DFT results

Calculations on In2Al3PAs4 in Imm2, no. 44 ((001) biaxial strain, ε = +1%) with WC yield a calculated minimum direct band gap of 0.984 eV.
With HSEsol, we obtain for Sc5InN6 in P2/m a calculated minimum direct band gap of 1.497 eV.
With HSE03, we obtain for an atomically thin sheet of PbFI a calculated minimum direct band gap of 3.412 eV.
With DD-RSH-CAM, we obtain for InS in Pnnm (+3% uniaxial strain along [100]) a calculated minimum direct band gap of 2.813 eV. Measurements on unstrained InS (orthorhombic, Pnnm) find a smallest direct gap of 2.58 eV (single crystal, 10 K, optical absorption).
Calculations on BeCdZn2TeSe3 in Pm, no. 6 with r2SCAN50 yield a calculated minimum direct band gap of 3.865 eV.
With DFT (LDA), we obtain for Hg2Mg3SSe4 in R3m, no. 160 (+2.4% [0001] uniaxial strain) (remark: doubtful: the gap is so narrow that the bands may be crossed or inverted) a calculated minimum direct band gap of 0.017 eV.
Calculations on Hf2ZrSn2Se10 in P-3m1 (+2% biaxial strain in the (0001) plane, other dimensions held) with HSE06+D3 yield a calculated minimum direct band gap of 1.813 eV, an elastic strain energy of 8.533 meV per atom and a mean in-plane stress (negative in compression) of 2.554 GPa.
With DFT-HSE06, we obtain for Sr2GeO2Se2 in C2/m, no. 12 a calculated minimum direct band gap of 2.649 eV.